Simulation summary

At the r2SCAN level, In7GaP5Sb3 (R3m) (-0.75% biaxial strain in the (0001) plane) shows a V/N of 28.1 Å3/atom.
According to PET-OMat-S (machine-learned potential), Zr4Cu4Si3Ge (Pm, No. 6) has a V/N of 15.7 Å3/atom.
According to PBEsol, La3Li2Sn2 (Immm) (+2.4% biaxial strain in the (001) plane) has a V/N of 29.0 Å3/atom.
According to HSE06, La4BiS7 (P-4m2, No. 115) has a V/N of 23.9 Å3/atom.
At the PBEsol level, Mo2SnC (R3m, No. 160) shows a V/N of 14.5 Å3/atom.
At the MACE-MPA-0 (machine-learned potential) level, Zr2Te (Cmcm, No. 63) (+1.5% biaxial strain parallel to (010)) shows a V/N of 22.4 Å3/atom.
At the EAM (force field) level, CoPt3Ni4 (Imm2, No. 44) (+2% biaxial strain parallel to (100)) shows a V/N of 12.2 Å3/atom.
According to PET-OMAD-S (machine-learned potential), gamma-CuTi-type TiAg (-0.8% axial strain in the [110] direction) has a V/N of 16.5 Å3/atom. Measurements on unstrained TiAg (P4/mmm) find a volume of 17.17 Å³/atom (diffraction).
At the HISS level, BaSr3Pt4Te4 (C2/m, No. 12) shows a V/N of 26.9 Å3/atom.
According to HSE06, Ag4SnSiS2Te4 (Cm) (+1.2% uniaxial strain along [010]) has a V/N of 28.8 Å3/atom.
According to r2SCAN, Pb5MgSe3S3 (P4/mmm, No. 123) has a V/N of 27.0 Å3/atom.
At the r2SCAN level, CaLaPd2As2 (P-3m1, No. 164) shows a V/N of 21.9 Å3/atom.
At the SevenNet-0 (machine-learned potential) level, Pd4Ag2Hg (Immm, No. 71) shows a V/N of 16.9 Å3/atom.
According to r2SCAN, MgTa2O6 (P42/mnm) has a V/N of 11.4 Å3/atom. Experiment gives it a volume of 11.38 Å³/atom (diffraction).
At the PET-MAD-S 1.6 (machine-learned potential) level, Cs2RbAsF6 (Fm-3m, No. 225) shows a V/N of 20.9 Å3/atom.
At the PBEsol level, Ni7GeAs2 (I4/mmm, No. 139) shows a V/N of 12.2 Å3/atom.